DFT results

At the r2SCAN meta-GGA level, C3In4 in R-3m, #166 (under uniaxial strain of +4.5% in the [11-20] direction) shows a lattice parameter c of 29.06 Å, a calculated density of 6.791 g/cc, a mean NN distance of 2.238 Å, a shortest center-to-vertex distance in the C coordination polyhedron of 2.210 Å, a distance from carbon to the furthest atom in its first coordination sphere of 2.516 Å and an average transverse strain of -1.305 %.

At the HSE06+D3(BJ) level, C8H6BrN3O2 in P-1 shows a calculated bandgap energy of 3.83 eV.

At the GGA-PBEsol level, AlNiPtRu in F-43m, #216 shows an average vF of 1.635 10⁵ m/s.

According to BLYP, YSe in F-43m has a density of states within about 0.2 eV of the Fermi energy of 0.673 states/eV per atom, an average vF of 4.713 10⁵ m/s, a Hill shear modulus of 9.22 GPa, a Hill-averaged Young's modulus of 25.93 GPa, a total energy with respect to the NaCl-type structure of 263.5 meV/atom and a Poisson's ratio from the Hill-averaged bulk and shear moduli of 0.406.

At the r2SCAN meta-GGA level, BeNiS4Zn2 in I-42m, #121 shows a calculated density of 3.845 g/cc, a mean NN distance of 2.188 Å, a unit-cell edge length a of 5.241 Å, a lattice parameter c of 10.27 Å and an average of the 4 shortest interatomic distances from the Ni site of 2.273 Å.

At the r2SCAN+rVV10 level, Ag2CaSi2 in I4/mmm, #139 shows a V/N of 18.8 Å³ per atom.

According to GGA-PBEsol, InNbO4 in P2/c, #13 (under uniaxial strain of +1.5% in the [010] direction) has a strong optical absorption onset E_onset at 10 μm⁻¹ of 3.704 eV, an optical reflectivity at a wavelength of 589 nm of 18.38 %, an optical constant n at 589 nm of 2.501, an extinction coefficient k at 589 nm of 0.000, an optical constant n at 193 nm of 1.824 and an extinction coefficient k at 193 nm of 1.254.

Experimentally, Fe2CoGe (F-43m) has a = 5.78 Å (polycrystal, 295 K, X-ray diffraction). At the GGA-PBEsol level, Fe2CoGe in F-43m shows a unit-cell edge length a of 5.650 Å, a calculated density of 8.958 g/cc and a mean NN distance of 2.447 Å.

At the HSE06 hybrid DFT level, BiCu2SbSr2 in P-4m2, #115 (remark: without LO-TO splitting) shows a highest optical phonon frequency at Γ of 152 cm^-1.

At the GGA-PBEsol level, CoPt2Ni3Si6 in P4mm (-0.5% uniaxial strain along [110]) shows an optical reflectivity at a wavelength of 589 nm of 50.56 %, an optical constant n at 589 nm of 3.531, an extinction coefficient k at 589 nm of 2.835, an optical constant n at 193 nm of 1.876 and an extinction coefficient k at 193 nm of 2.523.

At the GGA-PBEsol level, GaIn2La3 in P-3m1, #164 shows a V/N of 28.3 Å³ per atom.

At the HSE06 hybrid DFT level, Co2Ta3V in Fmm2, #42 (under uniaxial strain of +0.5% in the [001] direction) shows a density of states within about 0.2 eV of the Fermi energy of 0.570 states/eV per atom.

According to PBEsol+DMFT, Si6V2W in C222, #21 has a max. long-lived d moment (PM state) of 0.234 μ_B, a maximum instantaneous local moment of a d shell of 1.831 μ_B and a quasiparticle mass renormalization of 1.190.

According to SevenNet-l3i5 (machine-learned potential), Cd6Ni in R-3 has a C44 of 5.41 GPa, a Poisson's ratio from the Hill-averaged bulk and shear moduli of 0.456, a polycrystalline longitudinal sound velocity of 2.723 km/s, a polycrystalline transverse sound velocity of 0.773 km/s and a Debye temperature derived from elastic moduli of 96.42 K.

At the N12 level, AgSe in I4/m, #87 shows a density of states within about 0.2 eV of the Fermi energy of 0.331 states/eV per atom.

At the GGA-PBEsol level, Ru5Ti3 in Cmmm, #65 shows a calculated density of 9.640 g/cc, a mean NN distance of 2.576 Å, a unit-cell edge length a of 6.294 Å, a lattice parameter b of 8.524 Å, a lattice parameter c of 4.167 Å and a mean distance between the Ru site and its first-shell neighbors of 2.750 Å.

At the GGA-PBEsol level, Al3Ga3N4P2 in P3m1, #156 (under uniaxial strain of -3% in the [11-20] direction) shows a V/N of 13.3 Å³ per atom.

According to r2SCAN meta-GGA, Al2As6Ga5InP2 in Fmm2, #42 (-4.5% biaxial (001) strain at constant perpendicular cell length) has a reciprocal of the direction-averaged inverse hole effective mass of 0.211 m_0, a strain energy per atom of 55.62 meV/atom and a half-trace of the in-plane stress tensor (compression negative) of -9.486 GPa.

At the revTPSS level, Cs2LaO4Y in P2/m, #10 shows a calculated bandgap energy of 2.37 eV.

According to r2SCAN meta-GGA, AgO6ScSr2 in Fm-3m, #225 (remark: doubtful) has a conduction-band effective mass of 0.44 m_0.

At the GLLB-SC level, O8SSeTe2 in Cm, #8 (under uniaxial strain of +1% in the [010] direction) (remark: doubtful) shows a reciprocal of the direction-averaged inverse hole effective mass of 4.412 m_0.

At the GLLB-SC level, YTaO4 in P-4m2 (at 2.5 GPa) (remark: doubtful) shows a conduction-band effective mass of 1.04 m_0.

At the AM05 level, BN3Zr4 in Pm-3m, #221 (at p = 8 GPa) shows a V/N of 11.9 Å³ per atom.

At the OFR2 level, O8Rb2Se2Sn in R-3m, #166 shows an E_form of -1.17 eV atom⁻¹.

According to GGA-PBEsol, GaN3Sc2 in Cmcm, #63 (Cmcm site ordering, fraction of unlike pairs = 67%) has a calculated minimum direct energy gap of 1.557 eV.

At the GGA-PBEsol level, Zn3STe2 in P3m1 (-0.5% uniaxial strain along [1-100]) (remark: doubtful: the gap is so narrow that the bands may be inverted) shows a reciprocal of the direction-averaged inverse hole effective mass of 0.229 m_0.

According to PET-OMAD-S (machine-learned potential), Au4Bi3Ga3 in P3m1, #156 has a C44 of 4.75 GPa, a Poisson's ratio from the Hill-averaged bulk and shear moduli of 0.443, a polycrystalline longitudinal sound velocity of 2.741 km/s, a polycrystalline transverse sound velocity of 0.875 km/s and a Debye temperature derived from elastic moduli of 104.6 K.

According to r2SCAN+D3(BJ), Al2In2STe3 in P3m1, #156 ((0001) plane strained biaxially by +2%) has a calculated minimum direct energy gap of 0.609 eV.

In experiments on C8H12N4 (P-1), a = 5.422, b = 6.157, c = 7.628 Å (183 K, X-ray diffraction, on the paper's own axes). At the r2SCAN+D3(BJ) level, C8H12N4 in P-1, #2 (remark: doubtful) shows a unit-cell edge length a of 5.281 Å, a lattice parameter b of 6.058 Å and a lattice parameter c of 7.421 Å.

According to PET-OMat-S (machine-learned potential), H6LiNa2V in Fm-3m, #225 has a polycrystalline longitudinal sound velocity of 6.166 km/s, a polycrystalline transverse sound velocity of 3.680 km/s and a Debye temperature derived from elastic moduli of 555.8 K.

According to PET-OMat-S (machine-learned potential), As2GaIn3Sb2 in Amm2, #38 has a V/N of 31.5 Å³ per atom.

According to r2SCAN meta-GGA, CaPbTe2 in P4/mmm has a bulk modulus B0 of 41 GPa.